At the LDA level, B2FeNi(010) in Pmc21 (7.8 Å film) (remark: doubtful: it includes the strain energy of another functional's geometry) shows a surface energy of 3.3 J/m2. According to PBEsol, N4OSTi4 in Cm (remark: doubtful) has a hole mass (harmonic mean over directions) of 3.295 m_e. At the SevenNet-0+D3(BJ) (machine-learned potential) level, HfO8Ti2Zr in Pmmm (remark: doubtful: the cell and its end members may not have kept one structure) shows an energy of mixing from HfTiO4 and ZrTiO4 in the Pmmm structure of 0.794 meV/atom. At the LDA level, Mg3NP(100) in Pnma (8.9 Å film) (remark: doubtful: it includes the strain energy of another functional's geometry) shows a surface energy of 1.4 J/m2. At the PBEsol level, a (001) film of ZrGeO4 (zirconium germanate) (about 11 Å thick, with Se for the outermost O) shows an electron affinity of 4.6 eV. At the PBE+D3(BJ) level, a sheet of Bi2Sb2Se3Te3 in Cm (1 layer) shows a computed smallest direct gap of 1.091 eV. According to r2SCAN+rVV10, a neutral Ni-on-S antisite defect (site 2 of 2) in NiPS3 (nickel thiophosphate) in C2/m (30-atom cell) has a net spin moment of the cell of 0.001 μB and a largest spin moment on one atom of 1.357 μB. According to PBEsol, a neutral missing Al atom (next to 6 Al and 8 Ru) in Al6CuRu5 in Cmmm (24-atom cell) has a density of states within about 0.4 eV of the Fermi level of 0.667 states/eV per atom. At the PBE level, Mo at the Fe position in cubic Laves phase Fe2Hf (1 in 16) shows a density of states within about 0.4 eV of the Fermi level of 0.802 states/eV per atom, a spin polarisation near the Fermi level of -4.76 %, a net spin moment of the cell of 24.32 μB and a largest spin moment on one atom of 2.047 μB. At the rev-vdW-DF2 level, a sheet of S8SnTi2Zr in P2 (1 layer) (remark: doubtful: the cell's symmetry or starting geometry may have kept it from a lower structure) shows an ionization energy of 6.4 eV. At the r²SCAN level, Cd3SSeTe(100) in Imm2 (6.6 Å film) shows an ionization energy of 5.6 eV. At the MACE-MPA-0 (machine-learned potential) level, M'-yttrium tantalate in P2/c shows a volume of 13 Å³/atom. Experiment gives it a volume of 12.21 Å³/atom (diffraction).